Computed values

We ran r²SCAN on Pt₃Sn₂Sb₄(112̄) surface (Pm) and found that its surface formation energy is 0.8 J/m2.

We ran r²SCAN on TiIr₃Al₂(102) surface (P4/mmm) and found that its surface formation energy is 2.5 J/m2.

When BaSn2P2 (R-3m) is calculated with HSE, the theoretical lowest direct bandgap is 0.19 eV and the theoretical band gap with SOC is 0.15 eV.

When Li₃NdP₂ (P3̄m1) is calculated with HSE, the mass per unit volume is 3.71 g/cm^3 and the energy relative to competing phases is -15 meV/atom.

When Nb(110) surface is calculated with r2SCAN+rVV10, the work function φ is 4.7 eV. When the (110) surface of Nb (Im-3m) is measured, the work function is 4.63 eV ((110) face).

When CePt₂In₆Sn(105) surface (I4/mmm) is calculated with RPBE, the surface formation energy is 0.6 J/m2.

We ran r²SCAN on Dy2MnIr3 (P63/mmc) and found that its mass per unit volume is 14.99 g/cm^3, its energy relative to competing phases is 15 meV/atom and its N(E_F) is 0.65 per eV per atom.

When Cd₅Se₄S (I4̄) is calculated with r²SCAN, the volume per atom is 28 Å3/atom.

When the (310) surface of PtPb2 (I4/mcm) is calculated with r²SCAN, the work function φ is 4.0 eV.

When BaTm₂Te₄(100) surface (Pnma) is calculated with r²SCAN, the surface formation energy is 0.4 J/m2.

When TiRhZn (P3̄m1) is calculated with r²SCAN, the shear modulus μ is 65 GPa and the elastic modulus is 173 GPa.

We ran r2SCAN+rVV10 on PdTe₇Se₃₂(110) surface (P1) (remark: perhaps lowered by a distortion) and found that its surface formation energy is 0.2 J/m2.

We ran r²SCAN on ZrZn₂Ga(113) surface (P4/mmm) and found that its work function φ is 3.9 eV.

When zeta-Ti₄N₃(101̄4) surface is calculated with r²SCAN, the work function φ is 3.1 eV.

We ran r²SCAN on Nb₂AlC MAX phase(0001) surface (remark: on the Nb side of (0001), nearest to Nb) and found that its r2SCAN E_act for H₂O_ads dissociation is 0.15 eV and its r2SCAN transition-state energy for H₂O dissociation is -0.588 eV.

We ran r²SCAN on the point defect Va_{Al}⁰ in Ag₂GaAlS₄ (I4̄) and found that its ΔM_tot per vacancy is 1 μB.

When Sc₃CuN(001) surface (Imma) is calculated with r²SCAN (remark: perhaps lowered by a distortion), the surface formation energy is 1.7 J/m2.

We ran HSE on CdI2-type MgI₂ and found that its theoretical lowest direct bandgap is 4.74 eV.

We ran r²SCAN on the point defect Va_{Cu}⁰ in CuSbSe (Pmn2₁) and found that its ΔM_tot per vacancy is 0.00 μB.

When stillwellite-type LaGeBO₅(101̄0) surface (P3₁) is calculated with r2SCAN+rVV10, the surface formation energy is 1.2 J/m2.

We ran r2SCANh on orthorhombic Sr₂Ge and found that its theoretical bandgap is 1.0 eV.

When CaSnO3 (C2/m) is calculated with r²SCAN, the mass per unit volume is 4.55 g/cm^3, the energy relative to competing phases is 150 meV/atom and the crystal binding energy relative to isolated atoms is 5.12 eV atom⁻¹. As measured, CaSnO3 (perovskite type, Pnma) has a density of 5.572 g/cm³ (X-ray cell volume).

When Al₂BiSb (I4̄2d) is calculated with G0W0 from r2SCAN (with r2SCAN's spin-orbit coupling added), the theoretical minimum direct band gap (G0W0+SOC) is 1.06 eV and the theoretical energy difference between the lowest direct and fundamental quasiparticle gaps (G₀W₀ including spin–orbit coupling) is 0.00 eV.

We ran G0W0 from r2SCAN (with r2SCAN's spin-orbit coupling added) on Zn₃V₂O₈ (Cmce) and found that its theoretical energy difference between the lowest direct and fundamental quasiparticle gaps (G₀W₀ including spin–orbit coupling) is 0.07 eV.

When Ra₄Ge₂O(010) surface (P2₁/m) is calculated with r²SCAN, the r2SCAN E_ads(N₂, molecular) is -0.64 eV.

When Cr₂B₃ (Cmcm) is calculated with GGA-PBEsol, the net magnetization is 0.0 Bohr magnetons per atom.

When YAl (Cmcm) is calculated with revTPSS, the mass per unit volume is 3.96 g/cm^3 and the N(E_F) is 1.17 per eV per atom. Experimentally, it has a density of 3.921 g/cm³ (X-ray density).

We ran HSE on NdVO₄ (I4₁/amd) (remark: 4f levels left out) and found that its theoretical bandgap is 4.5 eV. In experiments on it, the optical gap is 3.72 eV (zircon, single crystal, 298 K, direct, from Urbach-edge fit, optical absorption).

When IrAl₃₁Bi₁₆Sb₁₆ (C2) is calculated with r2SCAN+rVV10, the ΔE_f is -0.1 eV atom⁻¹.

We ran a learned potential, on slabs that it relaxed and DFT didn't on Ca₄Fe₃CrO₁₀ (P2₁/c) and found that its Wulff-averaged surface energy from slabs optimized by a machine learning interatomic potential without DFT relaxation is 1.48 J/m2, its area fraction of the dominant facet family in the Wulff shape (MLIP-relaxed slabs, no DFT relaxation) is 19 %, its equilibrium crystal shape (ECS) flatness (slabs relaxed by ML potential, not DFT) is 1.02, its Wulff shape elongation (MLIP-relaxed slabs, no DFT relaxation) is 1.086 and its equilibrium morphology sphericity (slabs optimised by ML potential, not by DFT) is 0.97.

When the point defect Znᵢ in MnCuAs (Pnma) is calculated with r²SCAN (remark: may include the filling of a band, for that concentration alone, with the framework broken), the binding energy for single-Zn insertion is -2.66 eV.

When Ir₃Si₅(021) surface (P2₁/c) is calculated with r²SCAN, the surface formation energy is 1.8 J/m2.